Simulation summary

CuBeScS3 (R3m) | hybrid DFT (HSE06) | calculated band-gap energy 1.8 eV
CaSb2Te4 (R-3m) | hybrid DFT (HSE06) | calculated band-gap energy 0.8 eV
CaMgMo2O8 (P-3m1) | hybrid DFT (HSE06) | calculated band-gap energy 5.6 eV
Ta2AuBe2 (Immm) | DFT (r2SCAN) | calculated band-gap energy 0.0 eV
Na2TaNbO6 (R3) | r2SCAN+rVV10 | calculated band-gap energy 4.8 eV
La3YO4F4 (P-43m) | hybrid DFT (HSE06) | calculated band-gap energy 5.9 eV
TiTaH7As4O18 (P1), start: r²SCAN | GW (G0W0@r2SCAN) | calculated band-gap energy 6.3 eV
BaHgSn (P63/mmc) | hybrid DFT (HSE06) | calculated band-gap energy 0.0 eV
Al2TeS4 (P42/mnm) | hybrid DFT (HSE06) | calculated band-gap energy 3.1 eV
Ta2Pt3Se8 (Pbam) | hybrid DFT (HSE06) | calculated band-gap energy 1.2 eV
LiIrSe2 (P-3m1) | hybrid DFT (HSE06) | calculated band-gap energy 1.7 eV
AgHgGaSe3 (C2221) | hybrid DFT (HSE06) | calculated band-gap energy 1.6 eV
RbInS2 (I-42d) | hybrid DFT (HSE06) | calculated band-gap energy 2.9 eV
Sr2PbO4 (I4/mmm) | hybrid DFT (HSE06) | calculated band-gap energy 2.6 eV; vs experimental value: Sr2PbO4 (Pbam): optical gap = 1.75 eV (roughly, at room temperature, by diffuse reflectance, on a powder)
orthorhombic inverse perovskite Sr3SiO | hybrid DFT (HSE06) | calculated band-gap energy 0.8 eV; vs experimental value: band gap = 0.84 eV (powder, diffuse reflectance)
KCuZrS3 (Cmcm) | hybrid DFT (HSE06) | calculated band-gap energy 1.5 eV; vs experimental value: optical gap = 1.4 eV (at an unstated temperature, by diffuse reflectance, on a powder)